First-principles data

Calculations on Ba2TiSnO6 [Fm-3m] with mBJ yield a mean electron effective mass of 0.46 electron masses. Calculations on AgH₄YO₄ [P2/m, #10] with DFT (LDA) yield a mean electron effective mass of 0.41 electron masses. With DFT-PBEsol, we obtain for Y₄GaN₅ (yttrium gallium nitride) [R3̄m, #166] a mean electron effective mass of 0.25 electron masses. Calculations on Rb₂TaNbO₆ (rubidium tantalum niobium oxide) [Pmm2, #25] (at a pressure of 20 GPa) with DFT-PBEsol yield a mean electron effective mass of 0.36 electron masses. Calculations on HfSn3O8 [I-42m] (at 10 GPa) with r²SCAN+rVV10 yield a mean electron effective mass of 0.27 electron masses. Calculations on Ba₂ScNbO₆ (barium scandium niobium oxide) [P4/mmm, #123] with DFT-PBE (remark: doubtful) yield a mean electron effective mass of 0.45 electron masses. With DFT-r2SCAN, we obtain for CdSnO2 [P21/m] (at 4 GPa) a mean electron effective mass of 0.35 electron masses. Calculations on thenardite (Na2SO4) [Fddd] with DFT-r2SCAN yield a mean electron effective mass of 0.53 electron masses. Calculations on Ga4TeSeS2 [P3m1] with optB88-vdW yield a mean electron effective mass of 0.14 electron masses. Experimentally, Ga2O3 (alpha (corundum, rhombohedral), R-3c) has an electron mass of 0.316 m_e (film, along c, infrared ellipsometry). Calculations on corundum-type gallium oxide (under biaxial strain of +1% in the (0001) plane) with DFT-PBE yield a mean electron effective mass of 0.20 electron masses. Calculations on ScHF₂ [P4/mmm, #123] with DFT-PBEsol (remark: doubtful) yield a mean electron effective mass of 1.92 electron masses. Calculations on MgB2TiO6 [R-3] with DFT (LDA) (remark: doubtful) yield a mean electron effective mass of 3.58 electron masses. With DFT-PBE, we obtain for a free-standing 2D crystal of Sn₂SSe₃ (remark: doubtful) a mean electron effective mass of 0.34 electron masses. With DFT-PBE, we obtain for Sr₂TiSnO₆ (strontium titanium tin oxide) [I4/m, #87] (under biaxial strain of -1.2% in the (001) plane) a mean electron effective mass of 0.62 electron masses. With DFT-PBEsol, we obtain for Ca2Zn3O5 [R3m] a mean electron effective mass of 0.24 electron masses. With DFT (LDA), we obtain for HfSnSSe3 [P3m1] (+2% biaxial strain in the (0001) plane) a mean electron effective mass of 0.41 electron masses. Calculations on Mg₆ZnO₇ (magnesium zinc oxide) [R3̄m, #166] (under biaxial strain of -2.25% in the (101̄0) plane) with DFT-PBE yield a mean electron effective mass of 0.44 electron masses. With DFT-PBE, we obtain for InGaAl₂N₄ (indium gallium aluminum nitride) [Cm, #8] a mean electron effective mass of 0.18 electron masses. With PBE+D3(BJ), we obtain for Hf₃Zr₂S₁₀ (hafnium zirconium sulfide) [C2/m, #12] (uniaxial strain ε = -1% along [010]) a mean electron effective mass of 0.53 electron masses. Calculations on La2YAl3O9 [Cmmm] (+2.4% biaxial strain in the (001) plane) with DFT-PBEsol yield a mean electron effective mass of 0.49 electron masses. With DFT-PBEsol, we obtain for LiSbOS [R3m] a mean electron effective mass of 0.48 electron masses. With DFT-PBEsol, we obtain for GeTiO₄ [P312, #149] (under biaxial strain of +1% in the (0001) plane) a mean electron effective mass of 1.92 electron masses. Calculations on Ta₂O₅ (tantalum pentoxide) [Pmmn, #59] (under biaxial strain of -0.5% in the (100) plane) with DFT-PBE yield a mean electron effective mass of 0.47 electron masses. Calculations on MgCdIn₄O₈ (magnesium cadmium indium oxide) [F4̄3m, #216] (uniaxial strain ε = -2% along [110]) with DFT-PBEsol yield a mean electron effective mass of 0.20 electron masses.